HSE06 gives Ba₅B₄O₁₀F₂ in C2/c a calculated band gap E_g of 6.34 eV.

r2SCAN predicts that PtAu₇ in Fm3̄m has a calculated band gap E_g of 0.00 eV.

an optimally tuned hybrid with spin-orbit coupling predicts that CsRbO₂ in P6̄2m has a calculated band gap E_g of 5.47 eV.

HSE06 predicts that Bi3InS6 in R3m has a calculated band gap E_g of 1.45 eV.

HSE06 gives thortveitite-type Cd₂As₂O₇ a calculated band gap E_g of 3.69 eV.

HSE06 gives TlSnI3 in Cmcm a calculated band gap E_g of 2.15 eV.

HSE06 predicts that monoclinic double perovskite Sr₂YNbO₆ has a calculated band gap E_g of 4.89 eV. Measurements on it find a band gap of 3.9 eV (powder, diffuse reflectance).

r2SCAN+rVV10 predicts that Ta₂NbTe₆ in C2/m has a calculated band gap E_g of 0.00 eV.

HSE06 gives Sc₃Ga₅O₁₂ in Ia3̄d a calculated band gap E_g of 5.45 eV.

HSE06 gives BiGaTeO₆ in P312 a calculated band gap E_g of 3.67 eV. Experiment gives BiGaTeO6 (P312) a band gap of 3.49 eV (298 K, UV-vis diffuse reflectance).

HSE06 predicts that Ra₂PrInSe₅ in Cmc2₁ (remark: 4f levels left out) has a calculated band gap E_g of 1.85 eV.

HSE06 predicts that Pr4Cu2O7 in C2/m (remark: 4f levels left out) has a calculated band gap E_g of 3.23 eV.

HSE06 gives double perovskite Ca₂MnReO₆ in P2₁/c a calculated band gap E_g of 1.40 eV.

HSE06+D3 predicts that CuHgInTe₃ in Cc has a calculated band gap E_g of 0.74 eV.

HSE06+D3 gives BrF₃ in Cmc2₁ a calculated band gap E_g of 4.30 eV.

HSEsol gives BaLaCuTe₃ in Pnma a calculated band gap E_g of 1.28 eV.